At the DFT-r2SCAN level, Au2GaBS4 (I-4) (remark: without LO-TO splitting) shows a highest-frequency Γ mode without LO–TO splitting of 587 cm-1.
According to MN15-L, RbLi2Sb (R-3m) has a conduction-band effective mass of 0.26 m_0.
At the PET-MAD-S 1.6 (machine-learned potential) level, RbSrRhF6 (P312) shows a ΔH_f of -2.84 eV atom⁻¹.
At the DFT-HSE06 level, NbZr2C (Cmcm) (+1% (010) biaxial strain) shows a softest optical mode frequency at q = 0 (negative if unstable) of 58.55 cm-1.
According to DFT (LDA), W4Te5Se3 (Cm) (remark: doubtful: it includes the strain energy of another functional's geometry) has a ΔH_f of -0.26 eV atom⁻¹.
According to OFR2, BaCdPt2Al (I-4m2) has a theoretical electronic band gap of 0.00 eV.
At the GFN1-xTB (tight binding) level, B4P2AsSb (Amm2) shows a K_0 of 146 GPa.
At the DFT-PBEsol level, FrAtBrCl (R3m) shows a mean clamped-ion dielectric constant of 3.877, a directionally averaged long-wavelength refractive index of 1.969 and a refractive index difference n_e − n_o of 0.465.
At the DFT-HSE06 level, LiRuF6 (P312) (remark: without LO-TO splitting) shows a highest-frequency Γ mode without LO–TO splitting of 674 cm-1.
At the SCAN+rVV10 level, VO2 (Fm-3m) (with the lattice vectors of CrO2) shows a total magnetic moment per atom of 0.33 μB/atom.
At the WC level, Fe2TaGe (Fm-3m) shows a total magnetic moment per atom of 0.25 μB/atom.
According to DFT-r2SCAN, Mg2Cd5S7 (R3m) has a ΔH_f of -1.06 eV atom⁻¹.
Experiment gives BaZr0.5Sn0.5O3 (alloy, Pm-3m) a band gap of 4.2 eV (UV-vis diffuse reflectance at room temperature). At the DFT-r2SCAN level, Ba2ZrSnO6 (Fm-3m) shows a theoretical minimum direct energy gap of 4.814 eV.
According to DFT-PBEsol, CdHg6S7 (R3m) has a softest optical mode frequency at q = 0 (negative if unstable) of 15.86 cm-1.
At the DFT-PBEsol level, RbAsF4 (C2) shows a highest Γ-point phonon frequency of the simulation cell of 627.5 cm-1.
According to PET-MAD-S 1.6 (machine-learned potential), BaSnF6 (R-3m) has an atomic volume of 15.1 Å³/atom.
According to DFT-r2SCAN, B3 BeS (pressure: 3 GPa) has a static k value of 6.9.
At the DFT-HSE06 level, Ba3Sr3AsP2Br3 (Cm) (remark: doubtful: it includes the strain energy of another functional's geometry) shows a formation energy referenced to the R3m phases of BaSrPBr and BaSrAsBr of 0.550 meV/atom.
At the DFT-PBEsol level, NaAuS2 (P4/mbm) shows a softest optical mode frequency at q = 0 (negative if unstable) of -30.85 cm-1.
At the DFT-PBEsol level, MgHgSn2P4 (I-4) shows a Debye temperature from elastic constants of 272.6 K.
In the lab, Sr2CuInO3Se (P4/nmm) shows a band gap of 1.88 eV (powder, diffuse reflectance). According to HISS+SOC, Sr2CuInO3Se (P4/nmm) has a theoretical electronic band gap of 2.18 eV.
At the DFT-r2SCAN level, Sn5Ge3 (P1) shows an atomic volume of 27.7 Å³/atom.
At the DFT-r2SCAN level, Rb6OTe2 (P-3m1) shows a theoretical minimum direct energy gap of 1.853 eV.
At the DFT-PBEsol level, Hf2Nb2CN3 (P-3m1) shows a ΔH_f of -1.30 eV atom⁻¹.